Simulation summary

Within r2SCAN meta-GGA, 119Sn Mössbauer spectroscopy of Y3Au4Sn2Si2 (Immm) is found to have an isomer shift against CaSnO3 or SnO2 (Sn) of 1.68 mm/s, a quadrupole splitting (Sn) of -0.82 mm/s, a field gradient Vzz (Sn) of 9.30 ×10²¹ V/m² and a field gradient's asymmetry (Sn) of 0.61.

Tl3YSb2Se6 (C2/m) was studied in r2SCAN+rVV10, where its mean Bader charge (Tl) equals 0.55 e, its mean Bader charge (Y) equals 1.93 e, its mean Bader charge (Sb) equals 1.05 e and its mean Bader charge (Se) equals -0.95 e.

SnTa4Se8 (P6_3/mmc) was studied in r2SCAN meta-GGA, where its states at the Fermi level equals 0.29 per eV per atom.

Within r2SCAN meta-GGA, Ce2RuAl (P6_3cm) is found to have a states at the Fermi level per eV per atom of its element (Ce 5d) of 0.52, a states at the Fermi level per eV per atom of its element (Ce 4f) of 1.29, a states at the Fermi level per eV per atom of its element (Ru 4d) of 0.19 and a states at the Fermi level per eV per atom of its element (Al 3p) of 0.20.

MoMnPt6 (P4/mmm) was studied in r2SCAN meta-GGA, where its colour CIELAB (L*) equals 85, its colour CIELAB (a*) equals -1, its colour CIELAB (b*) equals 2 and its colour CIELAB (C*) equals 3.

Ba3InSb2O9 (P-3m1) was studied in r2SCAN meta-GGA, where its interband ε2 (0.5 eV) equals 0.00, its interband ε2 (0.75 eV) equals 0.00, its interband ε2 (1 eV) equals 0.00, its interband ε2 (1.25 eV) equals 0.40, its interband ε2 (1.5 eV) equals 5.0 and its interband ε2 (2 eV) equals 1.1.

Hg3AsSe4Br (P63mc) was studied in r2SCAN+rVV10, where its electron mass (in the ab plane) equals 0.19 m_e and its electron mass (along c) equals 0.42 m_e.

Within HSE06 hybrid DFT, 2H-copper gallium oxide is found to have a theoretical least direct gap of 3.83 eV and a theoretical band gap with spin-orbit coupling of 2.45 eV. In experiments on CuGaO2 (phase not stated), the optical gap is 3.6 eV (direct absorption edge, at F and L points). In experiments on CuGaO2 (Pna21), the band gap is 1.47 eV (powder, diffuse reflectance absorption edge).

ScCuSi2 (Cmcm) was studied in r2SCAN meta-GGA, where its formation energy equals -0.48 eV/atom.

C10H20O4 (P-1) was studied in r2SCAN+rVV10, where its electrons per atom (filled shells, C 2p) equals 2.9, its band centre from the valence band top (filled shells, C 2p) equals -4.22 eV, its electrons per atom (filled shells, H 1s) equals 0.7, its band centre from the valence band top (filled shells, H 1s) equals -4.89 eV, its electrons per atom (filled shells, O 2p) equals 4.6 and its band centre from the valence band top (filled shells, O 2p) equals -3.38 eV.

pyrochlore cadmium pyrotantalate was studied in r2SCAN meta-GGA, where its bulk over shear modulus equals 1.86, its longitudinal sound speed equals 6.02 km/s, its transverse sound speed equals 3.37 km/s, its mean sound speed equals 3.75 km/s, its Debye temperature equals 478 K and its minimum lattice thermal conductivity equals 1.3 W/(m K).

K4Ac3PaS8 (R-3m) was studied in r2SCAN+rVV10, where its states at Fermi level with spin-orbit coupling equals 0.33 per eV per atom.